DFT results

We ran r²SCAN on hexagonal Sc₅ZrSn₃ (space group P6₃/mcm) and found that its total magnetic moment per atom is 0.4 μB/atom.

We ran r²SCAN on tetragonal CrRuZn₂ (space group P4mm) and found that its logarithmic derivative of the magnetic moment with respect to volume is 1.72 and its bulk modulus B is 145 GPa.

We ran r²SCAN on tetragonal CuReO₄ (space group I4₁cd) and found that its volume per atom is 15 Å3/atom.

When tetragonal MgRu₂Si₂ (space group P4/mbm) is calculated with r²SCAN, the reflectivity at 450 nm is 48 %, the reflectivity at 550 nm is 49 %, the reflectivity at 633 nm is 47 % and the reflectivity at 650 nm is 47 %.

We ran r²SCAN+U shifted to the HSE06 gap on triclinic CoMoO₃(SeO₃)·H₂O (space group P1̄) and found that its refractive index at 589 nm in a direction 45° from the a axis is 2.01, its refractive index (589 nm, 51° from c) is 2.18 and its index of refraction at 589 nm along a principal axis tilted 40° from b is 2.28.

When tetragonal V₂MoIr (space group P4/mmm) is calculated with r²SCAN, the calculated fundamental gap including spin–orbit effects is 0.00 eV.

We ran r²SCAN+U+rVV10 on orthorhombic Na₅CrBr₈ (space group Cmmm) and found that its electron mass parallel to the a-axis is 6.5 m_e, its electron effective mass along b is 13 m_e and its electron effective mass along c is 15 m_e.

When tetragonal SrMg₉Al₂ (space group I4₁/amd) is calculated with r²SCAN, the magnitude of the Al quadrupole coupling constant is 3.61 MHz and the highest nuclear quadrupole resonance frequency of aluminum is 0.956 MHz.

When cubic Mn₂NbGa (space group Fm3̄m) is calculated with r²SCAN, the formation energy is -0.2 eV per atom.

We ran r²SCAN on triclinic AgZnF₅ (space group P1̄) and found that its bandgap (r2SCAN, SOC not included) is 0.78 eV.

We ran r²SCAN+SOC on CsGaSe₂-mC64 and found that its energy separation of the spin-split valence bands is 0.00 meV, its spin-splitting coefficient αVB is 0.00 eV Å, its spin splitting of the conduction band is 0.00 meV and its SOC-induced spin-splitting parameter α (conduction band) is 0.00 eV Å.

When monoclinic CsK₃As₂O₅ (space group Cm) is calculated with r²SCAN, the closest As–O contact distance is 1.73 angstrom, the closest K–O contact distance is 2.63 angstrom and the closest Cs–O contact distance is 2.99 angstrom.

When Sc6Ag5Zn (space group Immm) is calculated with r²SCAN, the mean Bader charge on scandium atoms is 1.53 e, the mean Bader charge on silver atoms is -1.57 e and the mean Bader charge on zinc atoms is -1.35 e.

When cubic MnCoRuSn (space group F4̄3m) is calculated with r²SCAN, the N(EF) is 0.31 per eV per atom.

When Gd4U2O11 (space group C2) is calculated with r²SCAN+U, the volume per atom is 14 Å3/atom.

We ran r²SCAN on hexagonal ordered Ti₂In₀.₅Ga₀.₅C (space group P6̄m2) and found that its CIE L* is 77, its a* is -2, its b* value is 6 and its chroma in the CIE L*a*b* colour space is 6.

When triclinic C₁₄H₁₁ClN₂OS (space group P1̄) is calculated with r²SCAN+SOC, the r2SCAN band gap with spin-orbit coupling is 2.55 eV.

We ran r²SCAN on tetragonal TiMoGa (space group I4/mmm) and found that its second-order elastic constant C11 is 205 GPa, its second-order elastic constant C12 is 187 GPa, its second-order elastic constant C13 is 90.6 GPa, its second-order elastic constant C33 is 321 GPa, its second-order elastic constant C44 is 52.5 GPa and its second-order elastic constant C66 is 151 GPa.

We ran r²SCAN+U on trigonal ordered Ba₀.₅Ca₀.₅Fe₂O₄ (space group P3̄1m) and found that its mean atoms-in-molecules (AIM) basin volume for Ba is 23.6 Å3, its mean atoms-in-molecules (AIM) basin volume for Ca is 11.9 Å3, its mean atoms-in-molecules (AIM) basin volume for Fe is 9.6 Å3 and its mean atoms-in-molecules (AIM) basin volume for O is 15.2 Å3.

We ran r²SCAN on Dy2Mn12P7 (space group P-6) and found that its N(EF) is 0.53 per eV per atom.

We ran r²SCAN+rVV10 on trigonal CsInSnBr₆ (space group P312) and found that its in-plane (ab) electron effective mass is 1.3 m_e and its electron effective mass along c is 0.93 m_e.

We ran r²SCAN+rVV10 shifted to the HSE06 gap on monoclinic Rb₂HgAuCl₆ (space group C2/m) and found that its zero-frequency electronic refractive index is 2.01, its optical permittivity ε_opt is 4.04, its refractive index at a wavelength of 589 nm is 1.93, its optical anisotropy Δn in the long-wavelength limit is 0.222, its optical anisotropy Δn (589 nm) is 0.079 and its direct absorption edge (α = 1 μm⁻¹) is 1.49 eV.

When tetragonal SrPd₂SnAs (space group P4/nmm) is calculated with r²SCAN, the reflectivity at 450 nm is 37 %, the reflectivity at 550 nm is 54 %, the reflectivity at 633 nm is 62 % and the reflectivity at 650 nm is 64 %.

When rhombohedral LiTaO₃ (space group R3m) is calculated with HSE, the calculated Eg^dir is 5.60 eV, the calculated fundamental gap including spin–orbit effects is 4.49 eV and the calculated spin-orbit-corrected direct band-gap energy is 5.48 eV. In experiments on LiTaO3 (R3c), the smallest direct gap is 4.9 eV (298 K) and the band gap is 4.53 eV (powder, diffuse reflectance).

When orthorhombic ordered Ba₀.₅Sr₀.₅Ga₀.₅Al₀.₅ (space group Amm2) is calculated with r²SCAN, the second-order elastic constant C44 is 16.7 GPa, the second-order elastic constant C55 is 6.4 GPa and the second-order elastic constant C66 is 21.5 GPa.

We ran r²SCAN+rVV10 on rhombohedral Na₂TlSbBr₆ (space group R3) and found that its electron effective mass m* is 1.60 m_e.

When Ra3CdSi2O8 (space group P-3m1) is calculated with r²SCAN, the volume per atom is 16 Å3/atom.

When orthorhombic Y₆AuIn₅ (space group Cmmm) is calculated with r²SCAN, the mean atoms-in-molecules (AIM) basin volume for Y is 18.0 Å3, the mean atoms-in-molecules (AIM) basin volume for Au is 33.2 Å3 and the mean atoms-in-molecules (AIM) basin volume for In is 34.2 Å3.

When rhombohedral La₃Rh₈Sn (space group R3m) is calculated with r²SCAN, the ε2 at 3 eV excluding the intraband (Drude) term is 16 and the ε2 at 5 eV excluding the intraband (Drude) term is 10.

We ran r²SCAN on GaRh2O6 (space group P42/mnm) and found that its total magnetic moment per atom is 0.0 μB/atom.

When HfTi2IrAu2Al3 (space group Amm2) is calculated with r²SCAN, the plasma energy ħω_p is 2.56 eV, the root mean square (RMS) electron velocity on the Fermi surface is 2.80 ×10⁵ m/s, the product of electrical resistivity ρ and carrier mean free path λ is 23.4 ×10⁻¹⁶ Ω m², the ħω_p,min is 1.89 eV, the maximum plasma energy ħω_p is 3.51 eV and the figure of merit ρλ along the optimal transport axis is 12.1 ×10⁻¹⁶ Ω m².

We ran r²SCAN on SrCaHf2O6 (space group Pmc21) and found that its n-type DOS effective mass is 0.83 m_e, its conduction-band effective DOS at 300 K is 1.9e+19 cm⁻³, its energy of the next conduction band above the lowest one is 0.10 eV, its hole effective mass mp* is 3.5 m_e, its valence-band density-of-states effective mass is 5.5 m_e and its 300 K effective density of valence-band states NV is 3.2e+20 cm⁻³.